First-principles data

Task: estimate the PET-OMat-S (machine-learned potential) result for Sn$_4$ZnMgO$_{10}$ in Amm2 ((001) in-plane biaxial strain of +1%).
Answer: strain energy E$_s$ 1.970 meV/atom and mean in-plane normal stress in the tension-positive convention 2.273 GPa

Task: estimate the PBEsol result for berlinite (AlPO4) in P3121 (+3% uniaxial strain along [11-20]).
Answer: average transverse strain -0.414 %

Task: estimate the HSE06@PBE result for Pt$_2$BaS$_3$ in P4$_1$2$_1$2.
Answer: calculated E$_g$ (direct) 2.284 eV

Q: What does EAM (force field) give for CuAu in Amm2?
A: The atomic volume is 15.1 Å³ per atom.
Experiment gives CuAu (P4/mmm) a volume of 14.39 Å³/atom (diffraction).